DFT results

| crystal | symmetry | case | functional | remark | result | experimental value |
|---|---|---|---|---|---|---|
| RhFeS4 | No. 14 | - | PBEsol+DMFT | doubtful: differences from other cells or methods may come from unequal k-meshes, smearings or other settings | maximum PM-phase persistent d-shell moment 0.290 Bohr magnetons; largest unscreened (instantaneous) d-shell local moment 1.555 Bohr magnetons; mass enhancement m*/m 1.179 | - |
| Al3Ta4 | No. 191 | hafnium atom occupying a tantalum lattice site (8-fold site), 1 in 16 | DFT-PBEsol | - | density of states within about 0.4 eV of the Fermi energy 0.737 states/eV per atom | - |
| In5AsP3Sb | No. 1 | - | MACE-MPA-0 (machine-learned potential) | - | enthalpy of formation -0.20 eV/atom | - |
| NpAsS(100) | No. 129 | 9.5 Å film | SOGGA | - | net spin moment 1.19 Bohr magnetons per atom | - |
| NbTaCAs | No. 186 | - | r2SCAN+SOC | - | density of states within about 0.4 eV of the Fermi energy 0.321 states/eV per atom | - |
| MnV3Cr3Ru | Pmmm | - | DFT-HSE06 | - | theoretical electronic band gap 0.00 eV | - |
| KRbCl2 | No. 225 | - | DFT-r2SCAN | - | volume 28.7 Å³/atom | - |
| Sn2AuRh(11-20) | No. 164 | 10.4 Å film | PET-OMAD-S (machine-learned potential) | - | surface energy γ 1.10 J/m^2 | - |
| Sc5SiSe4 | I4/m | (100) surface, 17.1 Å film | DFT-HSE06 | - | theoretical electronic band gap 0.00 eV | - |
| NpSb | Fm-3m | - | DFT-HSE06 | - | theoretical electronic band gap 0.00 eV | - |
| Pt3Hf2Mg2(10-11) | No. 166 | 7.8 Å film | MACE-MPA-0 (machine-learned potential) | - | surface energy γ 1.52 J/m^2 | - |
| Al3GaAs4 | No. 156 | lead atom occupying an aluminum lattice site (site 2 of 3), 1 in 12 | DFT-r2SCAN | - | ΔE_sub 2.28 eV | - |
| Cs2K2HgAs2 | R-3m | neutral Cs vacancy, 28-atom cell | vdW-DF-cx | - | theoretical widest DOS gap near the Fermi level E_F 0.766 eV; theoretical highest occupied to lowest unoccupied eigenvalue gap 0.000 eV | - |
| Ru3V(0001) | No. 194 | 4.2 Å film | DFT-HSE06 | - | work function Φ 4.64 eV | - |
| HgMg3TeSe3 | No. 160 | - | mBEEF | - | enthalpy of formation -1.03 eV/atom | - |
| CuLiNaF6(11-20) | No. 149 | 5.0 Å film | DFT (LDA) | doubtful: it includes the strain energy of another functional's geometry | surface energy γ 0.73 J/m^2 | - |
| TlSe-type InGaSe2 | I4/mcm | Cd substituting for Ga, 1 in 8 | DFT-HSE06 | doubtful: it includes the strain energy of another functional's geometry | ΔE_sub 1.00 eV | - |
| Pt3PdFe | No. 2 | - | DFT-r2SCAN | - | volume 14.8 Å³/atom | - |
| MnCo4Ga5 | P4/mmm | - | MACE-MPA-0 (machine-learned potential) | - | polycrystalline shear modulus in the Voigt-Reuss-Hill approximation 67.37 GPa; polycrystalline Young's modulus (Hill) 174.9 GPa; second-order elastic constant C11 217.2 GPa; second-order elastic constant C12 110.8 GPa; second-order elastic constant C13 120.2 GPa; second-order elastic constant C33 171.1 GPa | - |
| Sc2CF2 | No. 164 | ultrathin sheet, 1 layer | DFT (LDA) | - | theoretical electronic band gap 0.97 eV | - |
| Ce2MgSi2 | No. 127 | neutral antisite silicon on the magnesium sublattice, 30-atom cell | DFT-PBEsol | doubtful: the average over energy may be far from the value at the Fermi level itself, and can even change the other way | spin polarization ratio near the Fermi energy 46.48 % | - |
| Ta2BaSe6 | No. 12 | - | DFT-HSE06 | - | electron effective mass 0.78 m_e | - |
| Mg2Ge3O8 | No. 186 | neutral oxygen vacancy defect (next to 3 Ge and 1 Mg), 26-atom cell | DFT-HSE06 | - | theoretical widest DOS gap near the Fermi level E_F 2.378 eV; theoretical highest occupied to lowest unoccupied eigenvalue gap 2.378 eV | - |
| ZrLi2K2Te4 | No. 5 | hafnium atom occupying a zirconium lattice site, 1 in 4 | DFT-r2SCAN | - | ΔE_sub 0.17 eV | - |
| CuPdCa3(010) | No. 11 | 4.2 Å film | DFT-r2SCAN | - | nearest-neighbor distance averaged over all atoms 2.782 Å; distance between the top and bottom atomic planes of the slab 3.018 Å; shortest interatomic distance 2.311 Å | - |
| L12 Ir3Ti | - | - | HSEsol | - | density of states within about 0.4 eV of the Fermi energy 0.528 states/eV per atom | - |
| CuRhV6 | No. 200 | neutral oxygen interstitial, 32-atom cell | DFT-HSE06 | - | density of states within about 0.4 eV of the Fermi energy 0.683 states/eV per atom | - |
| Sr3SiO | No. 74 | - | MACE-MPA-0 (machine-learned potential) | - | volume 25.6 Å³/atom | Sr3SiO (Pnma): volume = 25.54 Å³/atom (diffraction) |
| Ni2AlSi2Ge | P21 | - | DFT-HSE06 | - | theoretical electronic band gap 0.00 eV | - |
| W2Ta | No. 194 | - | EAM (force field) | - | incompressibility 235 GPa | - |
| AlIn2(001) | No. 15 | 6.7 Å film | DFT-HSE06 | - | density of states within about 0.2 eV of the Fermi energy 0.346 states/eV per atom | - |
| Ba2AuP | - | (110) film, about 8 Å thick (on the ordered crystal's own axes), with Sb for the outermost P | DFT-PBEsol | - | electron affinity 3.01 eV | - |